Calculated properties

Task: estimate the PET-OMat-S (machine-learned potential) result for CdNi₆Ta (P4/mmm, No. 123).
Answer: bulk elastic modulus 174 GPa

Q: What does DFT (LDA) give for Mo₂Se₈Sn (P3̄m1, No. 164)?
A: The density of states within about 0.4 eV of the Fermi energy is 0.534 states/eV per atom.

Q: What does MACE-MPA-0 (machine-learned potential) give for MoWAl6 (C2/m) (remark: doubtful: it relaxed to a cell whose proportions differ from the given one's by over 8%; without LO-TO splitting)?
A: The highest Γ-point phonon frequency is 335 cm⁻¹.

When unstrained Sr2NiWO6 (tetragonal B-site ordered double perovskite, I4/m) is measured, the ordered moment is 1.9 μB (for Ni, 1.5 K, neutron powder diffraction).
Q: What does DFT-r2SCAN give for Sr2NiWO6 (I4/m) (+1% uniaxial strain along [001])?
A: The highest spin moment of any atom is 1.688 μ_B.